crystal, space group, system, theory, result, measured
(010) K₅RbCl₆ surface, C2/m, thickness t = 13.4 Å, HSE06@PBE, computed bandgap energy 5.66 eV, -
β-Si3N4, P63/m, "(0001) surface, 7.3 Å film", hybrid DFT (HSE06), computed bandgap energy 3.18 eV, bulk Si3N4 (amorphous): band gap = 5.0 eV (approximate value)
(010) CoScSi surface, Pnma, thickness t = 5.9 Å, DFT (r2SCAN), workfunction 4.07 eV, -
(001) Ni₂Pt surface, Immm, thickness t = 11.6 Å, DFT (r2SCAN), workfunction 4.37 eV, -
PdCo, R3̄m, -, DFT (PBEsol), density of states N(E) averaged over approximately EF ± 0.2 eV 1.171 states/eV per atom; mean carrier speed at the Fermi energy 3.385 10⁵ m/s; spin polarisation of the electronic states near the Fermi level -75.23 %; largest local spin magnetic moment μ_spin 2.019 μ_B, "Co0.5Pd0.5 (alloy, Fm-3m): ordered moment = 1.97 μB (for Co, magnetic diffuse neutron scattering)"
rutile-type RuO₂, -, "neutral missing ruthenium atom (VRu), 24-atom supercell at +1% (001) epitaxial strain", DFT (PBEsol), density of states N(E) averaged over approximately EF ± 0.4 eV 0.541 states/eV per atom, -
NaSnS2, R-3m, -, DFT (PBEsol), a-axis length 3.849 angstrom; c lattice constant 20.26 angstrom; ρ 3.945 g cm⁻³; mean nearest-neighbour distance 2.752 angstrom; shortest nearest-neighbor distance 2.710 angstrom, a = 3.69 Å (trigonal structure)
(101̄1) corundum-type In₂O₃ surface, R3̄c, thickness t = 4.6 Å, DFT (PBE), CBM depth below vacuum 4.81 eV, In2O3 (Ia-3): electron affinity = 4.5 eV
Pt2GeSi, Pmn21, "(100) surface, 7.3 Å film", DFT (LDA), workfunction 5.02 eV, -
Hf₃CN₂, P3̄m1, "oxygen at the nitrogen position (ON), 1/8 substitution", DFT (PBEsol), density of states N(E) averaged over approximately EF ± 0.4 eV 0.264 states/eV per atom, -
Zr3Ga2, P4/mbm, "(100) surface, 3.6 Å film", DFT (PBEsol), computed bandgap energy 0.00 eV, -
(111) Ti₂Ni surface, Fm3̄m, thickness t = 13.5 Å, DFT (PBEsol), density of states N(E) averaged over approximately EF ± 0.2 eV 1.749 states/eV per atom, -